crystal; symmetry; case; measured; theory; result
CdI2-type magnesium diiodide; -; -; volume = 34.18 Å³/atom (150 K, diffraction); vdW-DF2; volume 36.3 Å³ per atom
CdHgSe2; P3m1; on the lattice of CdHgS2; -; Stillinger-Weber (force field); bulk modulus 72 GPa
B3P2As; I-4m2; +1% uniaxial strain along [100]; -; r2SCAN; volume 12.4 Å³ per atom
SnNi4Si; P-6m2; -; -; SevenNet-l3i5 (machine-learned potential); volume 12.4 Å³ per atom
WTi3Pb3O12; R3; -; -; CHGNet 0.3.0 (machine-learned potential); "elastic constant C44 10.92 GPa; Poisson's ratio (Hill average) 0.409; longitudinal speed of sound in a polycrystal 2.909 km/s; transverse speed of sound in a polycrystal 1.141 km/s; elastic Debye temperature 145.9 K"
Zr2PbSnO6; Pmm2; -; -; HSE06@PBE; calculated band gap 2.51 eV
hafnium zirconate; Pc; +1% biaxial strain in the (001) plane, other dimensions held; -; PET-OMat-S (machine-learned potential); "energy relative to the unstrained cell 3.610 meV/atom; mean in-plane stress, positive in tension 4.966 GPa"
In4P3Sb; P3m1; on the lattice of In4As3Sb; -; PET-OMat-S (machine-learned potential); bulk modulus 32 GPa